According to AM05, S on the N site in MgGeN2 [I-42d, #122] (1/20 substitution) has a calculated max. energy gap near EF of 2.376 eV and a calculated gap between the highest occupied and lowest unoccupied levels of 0.000 eV. In the lab, MgGeN2 (Pna21) shows a band gap of 4.28 eV (film, optical transmittance). At the M08-SO level, Ag4TiSe4 [I-4, #82] shows a calculated max. energy gap near EF of 3.847 eV and a calculated gap between the highest occupied and lowest unoccupied levels of 3.847 eV. At the HSE06 level, In6GaAs6Sb [Cm, #8] shows a calculated max. energy gap near EF of 0.217 eV and a calculated gap between the highest occupied and lowest unoccupied levels of 0.217 eV. At the HSE06+D3(BJ) level, Bi on the Se site (site 2 of 5) in ZrPt4S5Se5 [Cm, #8] (10% Bi doping) shows a calculated max. energy gap near EF of 0.224 eV and a calculated gap between the highest occupied and lowest unoccupied levels of 0.000 eV. At the HSE06 level, Br on the S site in CsLiFeS2 [Cmme, #67] (1/12 substitution) (remark: doubtful: the cells may be in different spin or electronic states, so their differences needn't come from the stated change) shows a calculated max. energy gap near EF of 1.649 eV and a calculated gap between the highest occupied and lowest unoccupied levels of 1.649 eV. At the DD-r2SCANH level, Si substituting for Ge in CdGeO3 perovskite [Pnma] (1 in 8) shows a calculated max. energy gap near EF of 3.984 eV and a calculated gap between the highest occupied and lowest unoccupied levels of 3.984 eV. According to DD-RSH-CAM, a neutral vacancy on the Rb sublattice (12-fold site) in Rb5NaO2Te [P4/mmm, #123] (36-atom host supercell) (remark: doubtful) has a calculated max. energy gap near EF of 2.013 eV, a calculated gap between the highest occupied and lowest unoccupied levels of 2.013 eV and a cell spin magnetic moment of 1 μB. According to HSE06, a neutral vacancy on the Zr sublattice in LiZrPtGa [F-43m, #216] (32-atom host supercell) has a calculated max. energy gap near EF of 1.099 eV and a calculated gap between the highest occupied and lowest unoccupied levels of 0.000 eV. At the PBEsol level, LaPO4 [P6222] shows a calculated max. energy gap near EF of 4.995 eV and a calculated gap between the highest occupied and lowest unoccupied levels of 4.995 eV. In experiments on LaPO4 (P21/c), the band gap is 8.7 eV. According to rev-vdW-DF2, tetragonal BiOCl [P4/nmm, #129] has a calculated max. energy gap near EF of 2.601 eV and a calculated gap between the highest occupied and lowest unoccupied levels of 2.601 eV. In the lab, it shows a band gap of 3.44 eV. At the DD-r2SCANH level, Bi2S3 [P-1, #2] shows a calculated max. energy gap near EF of 1.286 eV and a calculated gap between the highest occupied and lowest unoccupied levels of 1.286 eV. Measurements on Bi2S3 (Pnma) find a band gap of 1.3 eV (298 K). According to r2SCAN+rVV10, neutral O in an interstitial position in Hf3SnSe8 [P2/m, #10] (24-atom host supercell) has a calculated max. energy gap near EF of 0.550 eV and a calculated gap between the highest occupied and lowest unoccupied levels of 0.550 eV. At the B1WC level, RaS2 [C2/c, #15] shows a calculated max. energy gap near EF of 2.878 eV and a calculated gap between the highest occupied and lowest unoccupied levels of 2.878 eV. At the HSE06 level, O on the Se site in Zn4SSeTe2 [I-4, #82] (1/4 substitution) shows a calculated max. energy gap near EF of 1.869 eV and a calculated gap between the highest occupied and lowest unoccupied levels of 1.869 eV. According to DD-RSH-CAM, LiCd2InTe4 [I-42m] has a calculated max. energy gap near EF of 2.058 eV and a calculated gap between the highest occupied and lowest unoccupied levels of 2.058 eV. At the HSE06 level, C on the N site (site 2 of 5) in CsSrN9 [C2/c, #15] (1/36 substitution) shows a calculated max. energy gap near EF of 2.374 eV, a calculated gap between the highest occupied and lowest unoccupied levels of 2.125 eV, a cell spin magnetic moment of 1 μB and a largest single-site spin moment (m_max) of 0.291 μB.